First-principles data

When tetragonal Br$_5$CsPb$_2$ is calculated with vdW-DF-cx, the formation energy is -1.2 eV per atom. We ran OFR2 on Ca2N in R-3m and found that its formation energy is -0.8 eV per atom. When γ-CuTi-type AgZr is calculated with HSE06+D3, the formation energy is -0.1 eV per atom. When B$_3$Cd$_4$GdO$_{10}$ in Cm, monoclinic is calculated with HSE, the formation energy is -2.1 eV per atom. When calcium fluoride in Fm$\bar{3}$m, cubic is calculated with PBE+D3, the formation energy is -4.0 eV per atom. In experiments on it, the formation enthalpy is -1228 kJ/mol (fluorite, 298.15 K). We ran RPBE on CsOH in Cmc21 and found that its formation energy is -1.2 eV per atom. Experiment gives CsOH (Cmcm) a formation enthalpy of -417.2 kJ/mol (298 K). When GeS$_3$Sn in P2$_1$/c, monoclinic is calculated with revPBE+D3, the formation energy is -0.4 eV per atom. When Zr2InC MAX phase in P63/mmc is calculated with r²SCAN+D4, the formation energy is -0.8 eV per atom. When wurtzite aluminum nitride is calculated with GGA-PBEsol, the formation energy is -1.5 eV per atom. In the lab, AlN (P63mc) shows a formation enthalpy of -318.4 kJ/mol (wurtzite, 300 K). When permingeatite (Cu$_3$SbSe$_4$) is calculated with r²SCAN+rVV10, the formation energy is -0.2 eV per atom. Measurements on it find a formation enthalpy of -178.6 kJ/mol (298 K, EMF). We ran vdW-DF2 on chiolite Al$_3$F$_{14}$Na$_5$ and found that its formation energy is -3.5 eV per atom. As measured, Al3F14Na5 (P4/mnc) has a formation enthalpy of -7580 kJ/mol (298 K, thermochemical tables). When C40 VSi2 in P6422 is calculated with PET-OMATPES (a learned potential that was trained on r²SCAN), at its own relaxed structure and not DFT's, the formation energy is -0.5 eV per atom. In experiments on VSi2 (P6422), the formation enthalpy is -122.2 kJ/mol (hexagonal, 298 K).